{"compound": "Mg2SiGeO6", "space_group": "R3", "method": "AM05", "volume [Å³/atom]": 9.4}
{"compound": "Hf2SrBaO6", "space_group": "P4/mmm", "system": "biaxial ε∥ = +1.6%, (110) plane", "method": "PET-OMAD-S (machine-learned potential)", "volume [Å³/atom]": 14.3}
{"compound": "cotunnite-type titanium dioxide", "method": "PET-OMat-S (machine-learned potential)", "volume [Å³/atom]": 8.7, "expt.": "TiO2 (P42/mnm): volume = 10.41 Å³/atom (diffraction)"}
{"compound": "W2SrBaO8", "space_group": "I-4", "method": "DFT-PBEsol", "volume [Å³/atom]": 15.5}
{"compound": "iron palladium", "space_group": "Pm-3m", "method": "DFT-r2SCAN", "remark": "not the ground state", "volume [Å³/atom]": 14.0}
{"compound": "Ni2BaAs2", "space_group": "C2/m", "system": "biaxial ε∥ = +1.2%, (001) plane", "method": "DFT-PBEsol", "volume [Å³/atom]": 19.7}
{"compound": "manganese", "space_group": "Fm-3m", "system": "under an applied pressure of 2 GPa", "method": "DFT-PBE", "remark": "doubtful", "volume [Å³/atom]": 10.7, "expt.": "Mn (I-43m) at ambient pressure: volume = 12.20 Å³/atom (diffraction)"}
{"compound": "ZnSiBi2", "space_group": "P3m1", "method": "DFT-PBE", "volume [Å³/atom]": 32.0}
{"compound": "BaSb2", "space_group": "P21/m", "method": "DFT-PBE", "volume [Å³/atom]": 36.4}
{"compound": "C15 Fe2Zr", "space_group": "Fd-3m", "method": "PET-OMat-S (machine-learned potential)", "volume [Å³/atom]": 14.5, "expt.": "volume = 14.83 Å³/atom (diffraction)"}
{"compound": "Se", "space_group": "P3121", "system": "+1% uniaxial strain along [11-20]", "method": "DFT (LDA)", "volume [Å³/atom]": 23.0, "expt.": "unstrained Se (P3121): volume = 27.26 Å³/atom (diffraction)"}
{"compound": "TiCu", "space_group": "P-6m2", "system": "at 2.5 GPa", "method": "RPBE", "volume [Å³/atom]": 14.7, "expt.": "TiCu (P4/mmm) at ambient pressure: volume = 14.08 Å³/atom (diffraction)"}
{"compound": "PdNi2TaTi2Ge3", "space_group": "Amm2", "method": "DFT-PBEsol", "volume [Å³/atom]": 14.2}
{"compound": "PtAg3", "space_group": "Pm-3m", "method": "SevenNet-l3i5 (machine-learned potential)", "volume [Å³/atom]": 17.3}
{"compound": "Ga10Au2Fe9", "space_group": "C2/m", "method": "DFT-PBE", "volume [Å³/atom]": 14.2}
{"compound": "SnCdO2", "space_group": "P4mm", "method": "PBE+D3(BJ)+U", "volume [Å³/atom]": 17.0}